Simulation summary

We ran HSE06+D3(BJ) on P substituting for Se (3-fold site) in Se2Cl (C2/m) (1 in 24) and found that its calculated largest Eg near the Fermi energy is 1.231 eV and its calculated HOMO-LUMO gap is 0.000 eV. When the Ba_i⁰ defect in trigonal Ba2SrBr6 (P31m) (27-atom cell) is calculated with vdW-DF-cx, the calculated largest Eg near the Fermi energy is 3.423 eV and the calculated HOMO-LUMO gap is 0.000 eV. We ran mTASK on hexagonal KCuTe (P-6m2) and found that its calculated largest Eg near the Fermi energy is 1.813 eV and its calculated HOMO-LUMO gap is 1.813 eV. When Cd2Zn2S3Se (Amm2) is calculated with GW (G0W0 from r2SCAN), the calculated largest Eg near the Fermi energy is 1.940 eV and the calculated HOMO-LUMO gap is 1.940 eV. When trigonal Zn3S2Se (P3m1) is calculated with DFT-HSE06, the calculated largest Eg near the Fermi energy is 2.782 eV and the calculated HOMO-LUMO gap is 2.782 eV. We ran DFT-r2SCAN on cubic CsVCl6 (F-43m) and found that its calculated largest Eg near the Fermi energy is 1.122 eV and its calculated HOMO-LUMO gap is 1.122 eV. We ran DFT-HSE06 on S substituting for Cl in Cs2AgInCl6 (I4/mmm) (1 in 18) and found that its calculated largest Eg near the Fermi energy is 1.545 eV, its calculated HOMO-LUMO gap is 0.000 eV, its total magnetization of the cell is 1 μB and its largest atomic spin magnetic moment is 0.713 μB. When rhombohedral VMo2CrO6 (R3) is calculated with PBEsol+U (remark: doubtful), the calculated largest Eg near the Fermi energy is 0.380 eV and the calculated HOMO-LUMO gap is 0.380 eV. When hexagonal Bi2Si3O9 (P63/m) is calculated with DFT-HSE06, the calculated largest Eg near the Fermi energy is 4.906 eV and the calculated HOMO-LUMO gap is 4.906 eV. We ran DFT-HSE06 on the Mg_Ga⁰ defect in monoclinic MgGaAlO4 (Cm) (28-atom cell) and found that its calculated largest Eg near the Fermi energy is 4.926 eV, its calculated HOMO-LUMO gap is 0.227 eV, its total magnetization of the cell is 1 μB and its largest atomic spin magnetic moment is 0.452 μB. We ran HSE12 on Pb substituting for Bi in a sheet of Bi2Sb2S3Te3 (1 in 4) (remark: doubtful) and found that its calculated largest Eg near the Fermi energy is 0.865 eV, its total magnetization of the cell is 1 μB and its largest atomic spin magnetic moment is 0.199 μB. When the V_K⁰ defect in tetragonal CsKNa2Te2 (P4mm) (24-atom cell) is calculated with DFT-HSE06, the calculated largest Eg near the Fermi energy is 2.662 eV, the calculated HOMO-LUMO gap is 0.000 eV, the total magnetization of the cell is 1 μB and the largest atomic spin magnetic moment is 0.162 μB. When the V_Tl⁰ defect in monoclinic Tl2PbHfS4 (C2/c) (32-atom cell) is calculated with DFT-r2SCAN, the calculated largest Eg near the Fermi energy is 1.381 eV and the calculated HOMO-LUMO gap is 0.000 eV. When orthorhombic In3Ga2P5 (Imm2) is calculated with DFT-HSE06, the calculated largest Eg near the Fermi energy is 1.702 eV and the calculated HOMO-LUMO gap is 1.702 eV. When the N_Ga⁰ defect (site 2 of 3) in orthorhombic InGa5Al2N8 (C222) (32-atom cell) is calculated with DFT-HSE06, the calculated largest Eg near the Fermi energy is 1.435 eV and the calculated HOMO-LUMO gap is 1.435 eV. When monoclinic CdHgSSe (Pm) is calculated with HISS+SOC, the calculated largest Eg near the Fermi energy is 1.163 eV and the calculated HOMO-LUMO gap is 1.163 eV. Experiment gives ZrSe3 (P21/m) an optical gap of 1.2 eV (ZrSe3 type, optical absorption). We ran revM11 on ZrSe3 (P21/m) and found that its calculated largest Eg near the Fermi energy is 6.069 eV and its calculated HOMO-LUMO gap is 6.069 eV. We ran DFT-HSE06 on Cs2NiCl5 (I4mm) and found that its calculated largest Eg near the Fermi energy is 1.752 eV, its calculated HOMO-LUMO gap is 1.752 eV and its largest atomic spin magnetic moment is 0.981 μB. When the V_O⁰ defect (next to 3 Cd and 1 Sn) in triclinic CdSnO2 (P1) (24-atom cell) is calculated with r2SCAN+D3(BJ), the calculated largest Eg near the Fermi energy is 1.010 eV and the calculated HOMO-LUMO gap is 1.010 eV. We ran DFT-HSE06 on the P_Cr⁰ defect in monoclinic CrPO5 (Cc) (28-atom cell) and found that its calculated largest Eg near the Fermi energy is 3.155 eV, its calculated HOMO-LUMO gap is 3.155 eV, its total magnetization of the cell is 3 μB and its largest atomic spin magnetic moment is 0.931 μB. Experimentally, Y4AlSiNO8 (P21/c) has a band gap of 4.56 eV (powder, 295 K, diffuse reflectance). We ran revPBE0 on Y4AlSiNO8 (P21/c) and found that its calculated largest Eg near the Fermi energy is 6.124 eV and its calculated HOMO-LUMO gap is 6.124 eV. We ran DFT-HSE06 on BaMg2Sb2 (I4/mmm) and found that its calculated largest Eg near the Fermi energy is 0.857 eV and its calculated HOMO-LUMO gap is 0.857 eV. In experiments on Sn2TiO4 (P42/mbc), the band gap is 1.5 eV (powder, surface photovoltage spectroscopy). When tetragonal Sn2TiO4 (P42/mbc) is calculated with DFT-HSE06, the calculated largest Eg near the Fermi energy is 2.059 eV and the calculated HOMO-LUMO gap is 2.059 eV. We ran DSH on S substituting for O (next to 1 Ga and 3 Sn) in CuSn2GaO4 (C2/m) (1 in 16) and found that its calculated largest Eg near the Fermi energy is 1.982 eV and its calculated HOMO-LUMO gap is 1.982 eV. When the Si_Tl defect (6-fold site) in rhombohedral NaAgTl2F6 (R3) (1 in 6) is calculated with DFT-HSE06, the calculated largest Eg near the Fermi energy is 1.223 eV, the calculated HOMO-LUMO gap is 1.174 eV, the total magnetization of the cell is 1 μB and the largest atomic spin magnetic moment is 0.287 μB. Experiment gives undoped YInO3 (P63cm) a band gap of 3.8 eV (powder, diffuse reflectance edge). When the Ta_Y defect (site 2 of 2) in h-YInO3 (1 in 6) is calculated with DD-RSH-CAM (remark: doubtful: the result may have an error that comes from the set-up or the analysis), the calculated largest Eg near the Fermi energy is 3.256 eV. When the Pb_Ag defect in tetragonal LiAgGa2S4 (I-4) (1 in 4) is calculated with DFT-HSE06, the calculated largest Eg near the Fermi energy is 2.172 eV and the calculated HOMO-LUMO gap is 0.000 eV. We ran HSE12s on monoclinic Ga7SeN8 (Cm) (middle pair) and found that its calculated largest Eg near the Fermi energy is 2.017 eV and its calculated HOMO-LUMO gap is 2.017 eV. We ran DD-PBE0 on tetragonal In2B25P27 (I-4m2) (middle pair) and found that its calculated largest Eg near the Fermi energy is 1.489 eV and its calculated HOMO-LUMO gap is 1.489 eV. We ran HISS on the Te_Br defect in monoclinic RbCaBrI2 (P21/m) (1 in 6) and found that its calculated largest Eg near the Fermi energy is 2.273 eV, its calculated HOMO-LUMO gap is 1.724 eV and its total magnetization of the cell is 1 μB. Experiment gives Na2ZnGe2Se6 (tetragonal) a band gap of 2.36 eV. When Na2ZnGe2Se6 (Fmmm) is calculated with DFT-PBEsol, the calculated largest Eg near the Fermi energy is 1.198 eV and the calculated HOMO-LUMO gap is 1.198 eV. When the Hg_Ga defect (site 1 of 2) in monoclinic Cs3GaP2 (P21/c) (1 in 8) is calculated with DFT-HSE06, the calculated largest Eg near the Fermi energy is 1.094 eV and the calculated HOMO-LUMO gap is 0.000 eV.